DFT results

compound  space group  method  Co spin magnetic moment ms [μ_B]  measured
RbCoF₃ (rubidium cobalt fluoride)  Pm3̄m  vdW-DF2  2.53  RbCoF3 (phase not stated): ordered moment 3 μB (for Co, 4.2 K)
shandite-type Co₃Sn₂S₂  -  revPBE+D3  0.35  ordered moment 0.32 μB (rhombohedral shandite-type, kagome Co layers, single crystal, for Co, 2 K, bulk magnetization)